Compound & Space group & Case & Method & Remark & Result & observed \\
\hline
YIn$_2$SnSe$_4$ & P2/m, monoclinic & $\mathrm{Sb_{Sn}}$ center, 1-in-4 replacement & DFT-PBEsol & - & substitution energy 0.41 eV & - \\
(0 1 0) Cs$_2$BaSn$_2$S$_4$ surface & C2/m, monoclinic & 6.2 Å slab & DFT-HSE06 & - & mean nearest-neighbour distance 2.714 Å; slab thickness between the outermost nuclei 4.047 Å; shortest interatomic contact 2.332 Å & - \\
RbCl$_3$ & R-3m, rhombohedral & $\mathrm{F_{Cl}}$ center (2-fold site), 4.17% F-doped & PBE0 & - & calculated largest energy gap near the Fermi level 3.852 eV; calculated energy separation between the highest filled and lowest empty states 3.852 eV & - \\
(1 0 0) Na$_2$CdTiO$_4$ surface & I-4, tetragonal & 12.7 Å slab & DFT-HSE06 & - & mean nearest-neighbour distance 1.959 Å; slab thickness between the outermost nuclei 11.88 Å; shortest interatomic contact 1.710 Å & - \\
(1 1 0) Zr$_2$NbIn surface & P4/mmm, tetragonal & 12.4 Å slab & LDA (VWN) & - & calculated band gap 0.00 eV & - \\
MgCuO2 & Cmme & neutral Cu vacancy, 32-atom cell & mTASK & - & DOS near E$_F$ (about ±0.4 eV) 0.296 states/eV per atom & - \\
(11-20) ZnAlSbTe surface & R3m, rhombohedral & 6.5 Å slab & DFT-HSE06 & - & calculated minimum vertical band gap 1.299 eV & - \\
Ag$_5$Cu$_3$ & R3m, rhombohedral & - & DFT-PBEsol & - & atomic volume 14.8 Å³/atom & - \\
Zr$_{16}$Zn$_{15}$Cu & Fm-3m, cubic & - & vdW-DF & - & DOS near E$_F$ (about ±0.4 eV) 0.616 states/eV per atom & - \\
(1 0 0) K$_3$VO$_4$ surface & I-42m, tetragonal & 13.9 Å slab & DFT-r2SCAN & - & ionization energy 5.04 eV & - \\
SrRhZn & - & slab cut parallel to the (100) plane, around 9 Å in thickness, indices relative to the ordered structure's axes, outermost Rh exchanged for Ru & DFT-r2SCAN & - & calculated band gap 0.00 eV & - \\
(0 1 0) Cr$_4$Ni surface & Fmmm, orthorhombic & 7.7 Å slab & DFT-r2SCAN & - & surface energy per unit area 3.26 J m-2 & - \\
InGaAl2Sb4 & P-42m & neutral Sb vacancy, 32-atom cell, from the pure elements & BEEF-vdW & doubtful: it includes the strain energy of another functional's geometry & energy of formation 0.22 eV & - \\
(0 1 0) ZrTiNbN$_3$ surface & C2/c, monoclinic & 14.0 Å slab & HSE12s & doubtful: it includes the strain energy of another functional's geometry & surface energy per unit area 2.62 J m-2 & - \\
(11-20) Mg$_2$Ag$_3$In surface & P-3m1, trigonal & 7.0 Å slab & r2SCAN+D3(BJ)-ATM & - & work function φ 4.21 eV & - \\
cooperite (PtS) & - & $\mathrm{Nb_{Pt}}$ center, 1-in-16 replacement & DFT-PBEsol & doubtful & net magnetic moment of the simulation cell (spin only) 0.251 Bohr magnetons; largest single-site spin moment (m$_{max}$) 0.076 Bohr magnetons & - \\
CuSiP2 & I-42d & - & PET-OMAD-S (machine-learned potential) & - & modulus of rigidity (Hill average) 16.55 GPa; VRH-averaged elastic modulus E 47.07 GPa; elastic constant C$_{11}$ 112.8 GPa; elastic constant C$_{12}$ 105.7 GPa; elastic constant C$_{13}$ 87.12 GPa; elastic constant C$_{33}$ 120.2 GPa & - \\
(11-20) Mo$_2$GaB surface & P6$_3$/mmc, hexagonal & 7.7 Å slab & DFT (LDA) & - & DOS near E$_F$ (about ±0.2 eV) 0.677 states/eV per atom & - \\
(10-10) Pd$_2$Ag$_7$ surface & P-31m, trigonal & 12.8 Å slab & DFT-HSE06 & doubtful: it includes the strain energy of another functional's geometry & surface energy per unit area 1.07 J m-2 & - \\
Yb$_2$SnGe$_2$ & P4/mbm, tetragonal & - & DFT-HSE06 & - & DOS near E$_F$ (about ±0.4 eV) 0.354 states/eV per atom & - \\
RhPdNi$_2$Ge$_2$ & P4mm, tetragonal & neutral $\mathrm{v_{Ge}}$ center (next to 4 Ni, 1 Pd and 4 Rh), 24-site supercell & DFT-r2SCAN & - & mean radial displacement of the defect's first coordination shell (positive outward) -0.020 Å; largest displacement of a host atom 0.096 Å & - \\
ordered PbS$_{0.2}$Te$_{0.8}$ & C2/m, monoclinic & - & LAK & - & calculated largest energy gap near the Fermi level 1.136 eV; calculated energy separation between the highest filled and lowest empty states 1.136 eV & - \\
ilmenite-type CaSnO$_3$ & - & $\mathrm{Ir_{Sn}}$ center, 1-in-8 replacement & DFT (LDA) & doubtful & calculated largest energy gap near the Fermi level 1.419 eV & undoped CaSnO3 (R-3): band gap = 4.4 eV (powder, optical absorption) \\
VMnGa & I4mm, tetragonal & - & DFT-r2SCAN & without LO-TO splitting & highest Γ-point phonon frequency 360 1/cm & - \\
(1 0 0) Nb$_2$Fe surface & I4/mmm, tetragonal & 4.7 Å slab & N12 & - & total magnetic moment per atom 0.48 μB per atom & - \\
cotunnite HfO$_2$ & - & $\mathrm{As_{O}}$ center (3-fold site), 1-in-16 replacement & DFT-r2SCAN & - & calculated energy separation between the highest filled and lowest empty states 0.841 eV & - \\
TaIr$_5$Al$_4$ & P4/mmm, tetragonal & $\mathrm{Ti_{Ta}}$ center, 1-in-4 replacement & r2SCAN+D3(BJ) & doubtful & substitution energy -0.29 eV & - \\
B2 TiCo & Pm-3m & Pt substituting for Ti, 1 in 16 & DFT-r2SCAN & - & substitution energy 0.07 eV & - \\
Zr5NbC5 & C2/m & (100) surface, 4.9 Å film & DFT-r2SCAN & - & work function φ 3.42 eV & - \\
Cs3GaF6 & R-3 & S substituting for F, 1 in 24 & DFT-r2SCAN & - & net magnetic moment of the simulation cell (spin only) 1 Bohr magnetons; largest single-site spin moment (m$_{max}$) 0.639 Bohr magnetons & - \\
ordered PbS$_{0.25}$Te$_{0.5}$Se$_{0.25}$ & I4/mmm, tetragonal & - & DFT-HSE06 & - & atomic volume 31.4 Å³/atom & - \\
ZrSSe & P2/m & sheet, 4 layers & vdW-DF3-opt2 & - & calculated minimum vertical band gap 0.567 eV & - \\